Simulation summary

According to HSE06, cubic SrSnO3 has a volume of 13.3 Å³ per atom. In the lab, SrSnO3 (Pnma) shows a volume of 13.13 Å³/atom (diffraction).

At the HSE06+D3 level, Cu4I3Br (space group P-43m) shows a calculated least direct gap of 2.50 eV, a density of 5.83 g/cm³ and an energy above competing phases of 7 meV/atom.

According to PBEsol, LiFeP (space group P4/nmm) has a volume of 12.9 Å³ per atom.

According to r2SCAN, Ti2VAl (space group Fm-3m) has a formation energy of -0.27 eV per atom.

According to r2SCAN, Eu2AlSiO6 (space group P4/mmm) has an energy above competing phases of 29 meV/atom and a states at Fermi level of 0.87 per eV per atom.

At the r2SCAN level, CsSrCl3 (space group P213) shows a bulk modulus of 21 GPa.

According to PBE, Ba3UAs4 (space group I-43m) has a density of 6.15 g/cm³, an energy above competing phases of 329 meV/atom, a cohesive energy of 3.65 eV/atom and a states at Fermi level of 0.67 per eV per atom.

According to r2SCAN+U, LiVO(PO4) (space group P1) has a magnetic moment of 0.00 μB per atom.

According to PBE, rutile-type WO2 (spin polarization neglected) has a bulk modulus of 289 GPa.

At the HSEsol level, Cd4GeSe6 (space group Cc) shows a calculated least direct gap of 1.58 eV, a density of 5.75 g/cm³ and an energy above competing phases of 11 meV/atom. Measurements on it find a band gap of 1.77 eV (single crystal, direct, photocurrent quantum yield spectra) and a density of 5.75 g/cm³ (monoclinic, calculated from X-ray cell).

According to r2SCAN, Pb2GaTaO6 (space group Fm-3m) has a volume of 12.5 Å³ per atom.

According to r2SCAN, LiNi3O4 (space group I4/mmm) has a largest atomic moment of 1.56 μB, a magnetisation of 0.00 T and a size of the spin polarisation at Fermi level of 0.0 %.

According to HSE06, CdTlSb (space group Pnma) has a calculated band gap of 0.00 eV.

According to r2SCAN, NaCdP (space group F-43m) has a volume of 21.6 Å³ per atom.

According to r2SCAN, Sr2(SO4)F2 (space group C2) has a calculated band gap of 5.97 eV.

At the rev-vdW-DF2 level, Hg5Te2I2 (space group C2/m) shows a density of 7.34 g/cm³.

At the r2SCAN+rVV10 level, RbMgBi (space group P4/nmm) shows a magnetic moment of 0.00 μB per atom.

At the HSE06 level, CsPbF3 (space group P63/mmc) shows a formation energy of -2.40 eV per atom.

At the r2SCAN level, gamma′-TaCo3 (spin polarization neglected) shows a shear modulus of 156 GPa and a Young's modulus of 392 GPa.

At the HSE06+D3 level, xenotime-type EuAsO4 shows a density of 5.99 g/cm³.

At the r2SCAN level, K4La7Cl25 (space group Pm) shows a volume of 27.7 Å³ per atom.

According to r2SCAN, Li3CeSb2 (space group P-3m1) has a calculated band gap of 0.58 eV.

According to a learned potential, on a structure that the potential relaxed and DFT didn't, Li4Ni3GaGe2 (space group R3m) has a volume by a learned potential, on a structure that it relaxed and DFT didn't of 12.11 Å³ per atom, a formation energy by a learned potential, on a structure that it relaxed and DFT didn't of -0.367 eV per atom and an energy above rivals by a learned potential, on a structure that it relaxed and DFT didn't of 38 meV per atom.

At the r2SCAN level, Pd3In2Bi4 (space group P4/mmm) shows a volume of 24.0 Å³ per atom.

According to HSE06, Y4As2Te3 (space group P-3m1) has a calculated band gap of 0.53 eV.

According to r2SCAN+rVV10, NaMn2AlO6 (space group C2/m) has a shear modulus of 52 GPa and a Young's modulus of 128 GPa.

At the r2SCAN+U level, CoFe2CrO6 (space group R3) shows an energy above competing phases of 52 meV/atom.

According to r2SCAN, HgZn2F6 (space group Pmn21) has a volume of 12.9 Å³ per atom.

At the PBE level, SrMg2Bi2 (space group P-3m1) shows a formation energy of -0.60 eV per atom.

At the HSE06 level, RbLiMoO4 (space group Cc) shows a calculated band gap of 6.25 eV.

At the r2SCAN level, Mn3NiZnIn (space group P3m1) shows a largest atomic moment of 3.90 μB, a magnetisation of 1.61 T, a size of the spin polarisation at Fermi level of 25 % and a lead of parallel spins over the best other order of 22 meV per magnetic atom.

According to r2SCAN+rVV10, wurtzite AgI has a volume of 34.6 Å³ per atom. In experiments on it, the volume is 34.03 Å³/atom (diffraction).